Task: estimate the r2SCAN result for a Co2Sn3Te3(02-21) slab (#148) (no spin).
Answer: vacuum work function 4.51 eV

Q: What does r2SCAN give for a BaCaGa4(20-23) slab (#191)?
A: The vacuum work function is 2.96 eV.

Task: estimate the r2SCAN result for Sr4La5C18 (C2/c).
Answer: average volume per atom 18.0 A^3/atom

Task: estimate the r2SCAN+D4 result for ScZr (R-3m).
Answer: maximum local moment m_max 0.10 Bohr magnetons, saturation magnetization 0.00 T, modulus of the electron spin polarization P(EF) 0.00 % and E(lowest non-FM order) − E(FM) -6 meV per magnetic atom

Q: What does r2SCAN give for Au9RhY5 (#79)?
A: The bulk modulus K is 107 GPa.

Q: What does HSE06+D3 give for OSSb2Se (#12)?
A: The theoretical band gap is 1.56 eV.

Measurements on NbO2 (tetragonal, I41/a) find a density of 5.9 g/cm³ (theoretical density) and a cohesive energy of 6.9272 eV per atom (0 K).
Task: estimate the r2SCAN+rVV10 result for NbO2 (#88).
Answer: density 5.94 g/cm^3, energy relative to the most stable decomposition products -41 meV atom⁻¹ and E_coh 6.97 eV/atom

Task: estimate the r2SCAN result for L12 Ir3Zr.
Answer: density 17.93 g/cm^3, energy relative to the most stable decomposition products -130 meV atom⁻¹, E_coh 7.54 eV/atom and total DOS at the Fermi energy 0.63 per eV per atom

Q: What does derived from displacements and Berry phases for the dielectric response (r2SCAN+U) give for monoclinic NiO4W?
A: The average frequency ω_avg of the polar lattice vibrations is 304 1/cm.

Q: What does r2SCAN's bands fitted to HSE06's (with spin-orbit coupling) give for Ag2GaInSeTe3 (#1) (temperature: 900, bands: hse06, carriers: holes, doping: 19)?
A: The energy gap Eg of the band structure used, at the HSE06+SOC level is 0.89 eV.

Q: What does r2SCAN give for Li2Ca5MgSc4O11 (R3m)?
A: The density is 3.36 g/cm^3, the energy relative to the most stable decomposition products is 137 meV atom⁻¹, the E_coh is 5.69 eV/atom and the total DOS at the Fermi energy is 0.26 per eV per atom.

Task: estimate the r2SCAN result for NiRu2Te6 (#147).
Answer: density 8.43 g/cm^3, energy relative to the most stable decomposition products 44 meV atom⁻¹, E_coh 3.73 eV/atom and total DOS at the Fermi energy 0.13 per eV per atom

Task: estimate the r2SCAN+rVV10 result for the (01-14) surface of Mg3H4O (P-3m1).
Answer: specific surface energy 0.71 J/m²

Q: What does r2SCAN, from the optical spectrum give for Ba5CsNb2O18Ta4 (#187)?
A: The intraband plasma frequency is 1.53 eV.

Task: estimate the HSE06 result for Pt3IrS8 (P2/m) (temperature: 300).
Answer: κL along c at 300 K (HSE06, phonon BTE) 6.11 W/(m K)

Q: What does r2SCAN give for B2C2Y (#140)?
A: The density is 4.37 g/cm^3, the E_coh is 6.87 eV/atom and the total DOS at the Fermi energy is 0.152 per eV per atom.

Task: estimate the r2SCAN result for B4SZr3 (#194).
Answer: total magnetic moment per atom 0.00 μB per atom

Task: estimate the r2SCAN+rVV10 result for SSb4Se5 (#4).
Answer: average volume per atom 28.4 A^3/atom

When O5TaV (Pnma) is measured, the volume is 16.19 Å³/atom (diffraction).
Q: What does r2SCAN give for O5TaV (#62)?
A: The average volume per atom is 16.4 A^3/atom.

Task: estimate the r2SCAN result for B6C2ScTi4 (#166).
Answer: density 4.44 g/cm^3, energy relative to the most stable decomposition products 3 meV atom⁻¹, E_coh 6.80 eV/atom and total DOS at the Fermi energy 0.17 per eV per atom

Q: What does GW (G0W0 from r2SCAN) give for Be2Br3CsI3Li (#1)?
A: The theoretical band gap is 6.55 eV.

Task: estimate the Boltzmann equation in r2SCAN+U+rVV10, with Mg's mass set to 58.7 result for MgNiO2 (#166) (temperature: 300, mass of: Mg, mass: 58.7).
Answer: average frequency-normalised phonon broadening at 300 K from Boltzmann transport in r2SCAN+U with a modified mass for one element 1.51 %, interband tunnelling share of the lattice thermal conductivity at 300 K (Boltzmann equation, r²SCAN+U, modified mass for one element) 0.96 %, 4ph share of the total scattering rate of heat-carrying phonons at 300 K (r2SCAN+U phonon BTE, mass substitution on one element) 5.2 % and phonon mean free path at 50% cumulative lattice thermal conductivity at 300 K (BTE, r2SCAN+U, one element's mass changed) 75.4 nm

Measurements on Bi2CaMg2 (P-3m1) find a thermal conductivity of 2.9 W/(m K) (polycrystal, 302 K, less the electrons' part).
Q: What does HSE06 give for Bi2CaMg2 (#164) (temperature: 300)?
A: The highest principal lattice thermal conductivity at 300 K from the Peierls–Boltzmann equation with the HSE06 hybrid functional is 4.62 W/(m K), the orientation-averaged phonon thermal conductivity at 300 K excluding phonon-isotope scattering (BTE with the HSE06 hybrid functional) is 4.48 W/(m K), the Γ_4ph/Γ_total of heat-carrying phonons (HSE06, 300 K) is 12 %, the phonon mean free path at which the normalized cumulative κL reaches 0.5 (BTE with HSE06, T = 300 K) is 56.2 nm, the lattice contribution to the a-axis thermal conductivity at 300 K (HSE06 + BTE) is 4.37 W/(m K) and the lattice contribution to the thermal conductivity along b at 300 K (Boltzmann transport, HSE06 hybrid functional) is 4.37 W/(m K).

Q: What does perturbation theory (r2SCAN) give for SbS2 (C2/m)?
A: The ε∞ (AMSET input) is 10.7.